Calculated properties

Ba2SrPbSe4 (P2/m), +2.25% biaxial strain in the (001) plane, other dimensions held by GW (G₀W₀@HSE06) -> theoretical band gap 3.24 eV
CsLiS (P-6m2) by PBEsol+D3(BJ) -> theoretical band gap 2.52 eV
Cd3HgSe2STe (Cm) by mBJ -> theoretical band gap 1.15 eV
Mn2Ge (P63/mmc), +4.5% shear strain between [0001] and [11-20] by OFR2 -> theoretical band gap 0.00 eV
Cs2SrHgCl6 (cesium strontium mercury chloride) (Fm-3m) by GGA-PBEsol -> theoretical band gap 2.71 eV
KScO2 (P63/mmc) by HSE -> theoretical band gap 5.49 eV
GaAl2Sb3 (gallium aluminum antimonide) (Cmc21) by r²SCAN+D3(BJ)-ATM -> theoretical band gap 0.99 eV
SnO2 (P42/nmc) by HSE -> theoretical band gap 2.72 eV [experiment: SnO2 (tetragonal): band gap 3.6 eV (bulk value)]
Hf-Cu-Sn compound HfCuSn (F-43m), at the lattice parameters of HfIrSn by HSE -> theoretical band gap 0.00 eV
orthorhombic germanium(II) telluride, under biaxial strain of +2% in the (001) plane by DFT-LDA -> theoretical band gap 0.60 eV [experiment: unstrained GeTe (R3m): optical gap 0.8 eV (crystalline, approximate absorption edge, probably Burstein-shifted above the true gap)]
Ga2AlPSb2 (Imm2) by HSE12 -> theoretical band gap 1.17 eV
Mn-Co-Ni compound MnCoNi4 (Pmm2), at 10 gigapascals by GGA-PBEsol -> theoretical band gap 0.00 eV
MgCd5Zn4Sn2 (I4/mmm) by r²SCAN+rVV10 -> theoretical band gap 0.00 eV
Mg-Sc-Ir compound MgSc3Ir2 (P4/mmm) by r²SCAN -> theoretical band gap 0.00 eV
O3-LiMoO2, at 2 gigapascals by r²SCAN -> theoretical band gap 0.00 eV
Pt5Se6Te4 (P3m1), +2.25% uniaxial strain along [11-20] by HSE06+D3(BJ) -> theoretical band gap 0.00 eV
Zn6HgSe3Te4 (R3m), at the lattice parameters of Cd6HgSe3Te4 by HISS -> theoretical band gap 0.61 eV
ScZrRuFe (F-43m) by AM05+SOC -> theoretical band gap 0.00 eV
TlIn3Br4 (thallium indium bromide) (Cmmm) by HSE -> theoretical band gap 1.83 eV
Ga2BP3 (I-4m2) by AM05 -> theoretical band gap 0.58 eV
SrCd2F6 (strontium cadmium fluoride) (P-31m) by HSE -> theoretical band gap 6.13 eV
RbTl2TaO4 (rubidium thallium tantalum oxide) (Cm) by HSE -> theoretical band gap 4.07 eV
antifluorite dilithium oxide, +1% strain along [001], no Poisson relaxation by WC -> theoretical band gap 4.76 eV [experiment: unstrained Li2O (Fm-3m): band gap 8.0 eV]
full-Heusler TiRu2Ge by HSE -> theoretical band gap 0.67 eV